[r2SCAN] BaSrAg2Sb2 (space group P-3m1): computed Eg = 0.27 eV
[SCAN] orthorhombic Ag-Cu compound AgCu (space group No. 51): computed Eg = 0.00 eV
[HSE06@PBE] tetragonal silver mercury iodide (space group No. 111): computed Eg = 2.01 eV [experiment: Ag2HgI4 (I-4): band gap = 2.45 eV (nanostructure, diffuse reflectance)]
[r2SCAN] rhombohedral Zn2Cd3S3Se2 (space group No. 160): computed Eg = 1.05 eV
[LDA] tetragonal strontium aluminum oxide Sr2AlO4 (space group No. 139): computed Eg = 0.00 eV
[HISS] rhombohedral CdHgSTe (space group No. 160), (10-10)-plane biaxial strain: -3.6%, cell clamped out of plane: computed Eg = 0.19 eV
[HSE06] orthorhombic VW3CN3 (space group No. 38), cell parameters taken from NbW3CN3: computed Eg = 0.00 eV
[r2SCAN] α-gallium(III) oxide (space group No. 167), [1-100] axis strained uniaxially by +1.5%: computed Eg = 3.47 eV [experiment: unstrained Ga2O3 (α, corundum, R-3c): band gap = 5.1 eV]
[r2SCAN+rVV10] rhombohedral ZnY2GeO6 (space group No. 148): computed Eg = 4.49 eV
[HISS] Sr2K2NiO2Se2 (space group I4/mmm) (remark: doubtful): computed Eg = 1.91 eV
[r2SCAN+rVV10] rhombohedral cadmium aluminum bismuth sulfide CdAlBiS (space group No. 160): computed Eg = 0.00 eV
[LDA] trigonal titanium hafnium tantalum selenide TiHfTaSe6 (space group No. 156): computed Eg = 0.00 eV
[SCAN] Rb2Na2SeTe (space group P4mm), on the lattice of Cs2Na2SeTe: computed Eg = 2.20 eV
[r2SCANh] kesterite Ag2ZnSiS4: computed Eg = 2.81 eV [experiment: Ag2ZnSiS4 (monoclinic, Pc): band gap = 3.28 eV (direct)]
[mBJ] monoclinic barium tantalum oxide Ba2Ta2O7 (space group No. 12): computed Eg = 5.66 eV
[r2SCAN] orthorhombic Ca4Ir2Pt2C3N (space group No. 69): computed Eg = 0.00 eV